Simulation summary

CoReO4 (Cmmm) was studied in LAK, where its DOS near E<sub>F</sub> (about ±0.2 eV) equals 0.381 states/eV per atom.

Within r²SCAN, PdTe2 (P-3m1) (+1.5% shear strain between [0001] and [1-100]) is found to have a DOS near E<sub>F</sub> (about ±0.2 eV) of 0.466 states/eV per atom, an average Fermi velocity of 6.254 10⁵ m/s, an energy relative to the unstrained structure of 0.276 meV atom⁻¹ and a τ of 0.164 GPa.

Within GGA-PBEsol, tetragonal Mn<sub>3</sub>TaZr<sub>2</sub> (P4/mmm, #123) (under uniaxial strain of +0.8% in the [001] direction) is found to have a DOS near E<sub>F</sub> (about ±0.2 eV) of 0.989 states/eV per atom, a maximum local spin moment of 0.000 μ_B, an energy relative to the unstrained structure of 0.935 meV atom⁻¹ and a uniaxial stress (tension positive) of 2.293 GPa.

Within LDA, PdCu (Pmmn) (remark: doubtful: the average over energy may be far from the value at the Fermi level itself, and can even change the other way) is found to have a DOS near E<sub>F</sub> (about ±0.2 eV) of 0.634 states/eV per atom.

Within GGA-PBEsol, tetragonal PdCo<sub>2</sub>V<sub>4</sub>Mn (I4/mmm, #139) is found to have a DOS near E<sub>F</sub> (about ±0.2 eV) of 1.238 states/eV per atom, a spin polarization near E<sub>F</sub> of 28.35 % and a maximum local spin moment of 1.220 μ_B.

L10 PtNi (P4/mmm, #123) (ε<sub>biax</sub> = +2.4% in the (100) plane, all other strains zero) was studied in HSE, where its DOS near E<sub>F</sub> (about ±0.2 eV) equals 0.363 states/eV per atom, its spin polarization near E<sub>F</sub> equals -38.08 %, its maximum local spin moment equals 1.339 μ_B, its energy relative to the unstrained structure equals 21.53 meV atom⁻¹ and its mean in-plane normal stress in the tension-positive convention equals 9.960 GPa. As measured, unstrained Ni0.5Pt0.5 (alloy, Fm-3m) has an ordered moment of 0.28 μB (for Ni, magnetic diffuse neutron scattering).

Within r²SCAN, tetragonal Re<sub>4</sub>W<sub>2</sub>Ti (I4mm, #107) is found to have a DOS near E<sub>F</sub> (about ±0.2 eV) of 0.729 states/eV per atom.

Within r²SCAN, MgZnSiAl2 (I4mm) (+3% uniaxial strain along [110], other dimensions held) is found to have a DOS near E<sub>F</sub> (about ±0.2 eV) of 0.304 states/eV per atom, an energy relative to the unstrained structure of 4.996 meV atom⁻¹ and a uniaxial stress (tension positive) of 3.059 GPa.

211 MAX phase AlZr<sub>2</sub>C was studied in optB86b-vdW, where its DOS near E<sub>F</sub> (about ±0.2 eV) equals 0.344 states/eV per atom.

Within HSE12s, cubic RuTa<sub>7</sub> (Im-3m, #229) is found to have a DOS near E<sub>F</sub> (about ±0.2 eV) of 0.958 states/eV per atom, a polycrystalline shear modulus in the Voigt-Reuss-Hill approximation of 49.74 GPa, a Hill-averaged Young's modulus of 138.7 GPa, an elastic modulus C<sub>11</sub> of 308.6 GPa, an elastic modulus C<sub>12</sub> of 173.7 GPa and an elastic modulus C<sub>44</sub> of 40.49 GPa.

Within WC, tetragonal AuFe<sub>4</sub>Ti<sub>5</sub> (P4/mmm, #123) is found to have a DOS near E<sub>F</sub> (about ±0.2 eV) of 0.501 states/eV per atom.

Within r²SCAN, tetragonal PtRu (P4/mmm, #123) is found to have a DOS near E<sub>F</sub> (about ±0.2 eV) of 1.385 states/eV per atom and an average Fermi velocity of 4.927 10⁵ m/s.